DFT results

compound & symmetry & functional & remark & volume [Å³ per atom] & observed \\
\hline
KCl (potassium chloride) & - & vdW-DF3-opt2 & - & 30 & volume 31.15 Å³/atom (diffraction) \\
demicheleite-(Br) (BiSBr) & - & PBE & it relaxed far from the starting structure & 32 & volume 26.00 Å³/atom (diffraction) \\
rhombohedral SbI3 & - & PBE0 & - & 50 & volume 42.20 Å³/atom (diffraction) \\
YCl3 (yttrium chloride) & C2/m, no. 12 & PBE+D3 & - & 30 & volume 31.05 Å³/atom (diffraction) \\
B2 ScCu & Pm-3m, no. 221 & r²SCAN & - & 17 & volume 17.26 Å³/atom (diffraction) \\
Ba2BiInSe5 (barium bismuth indium selenide) & Cmc21, no. 36 & vdW-DF3-opt2 & - & 30 & volume 30.29 Å³/atom (293 K, diffraction) \\
pyrite-type MnSe2 & - & MS2 & - & 21 & volume 22.02 Å³/atom (diffraction) \\
MnGa4 & Im-3m & rev-vdW-DF2 & - & 17 & - \\
layered LiCoO2 & R-3m & r²SCAN+rVV10 & - & 8 & volume 8.04 Å³/atom (298 K, diffraction) \\
EuB6 (europium boride) & Pm-3m, no. 221 & PBEsol, at 300 K with vibrations, on the crystal relaxed again in that & - & 10 & volume 10.51 Å³/atom (diffraction) \\
hambergite (Be2(BO3)(OH)) & - & PBE0 & - & 8 & volume 8.25 Å³/atom (diffraction) \\
scheelite LiLuF4 & - & r²SCAN, at 300 K with vibrations & - & 12 & - \\
C14 ScMn2 & P63/mmc & rVV10 & - & 14 & - \\
gamma-Si3N4 & Fd-3m & PBE & - & 8 & Si3N4 (P63/m): volume 10.39 Å³/atom (200 K, diffraction) \\
β-RuP4 & P-1, no. 2 & revTPSS & - & 15 & volume 15.44 Å³/atom (diffraction) \\
K4Ge(P2S6)2 & C2/c, no. 15 & BEEF-vdW & - & 28 & volume 25.91 Å³/atom (293 K, diffraction) \\
AlV4S8 (aluminum vanadium sulfide) & F-43m, no. 216 & revPBE & - & 18 & - \\
marcasite-type RuAs2 & Pnnm, no. 58 & vdW-DF-cx & - & 17 & volume 16.61 Å³/atom (diffraction) \\
Ca2Fe2O5 & Pnma & PBE0 & - & 12 & volume 12.40 Å³/atom (diffraction) \\
Li & Im-3m, no. 229 & PBE & - & 20 & volume 21.05 Å³/atom (20 K, diffraction) \\
ZnB12O14(OH)10 & P21/c, no. 14 & r²SCAN+D3 & - & 9 & volume 8.94 Å³/atom (296 K, diffraction) \\
K2Sn2S5 (potassium tin sulfide) & C2/c, no. 15 & revPBE & - & 29 & - \\
hexagonal YInO3 & P63cm, no. 185 & PBE0 & - & 14 & volume 13.86 Å³/atom (diffraction) \\
CeNi2Al3 intermetallic & P6/mmm, no. 191 & r²SCAN+rVV10 & - & 16 & - \\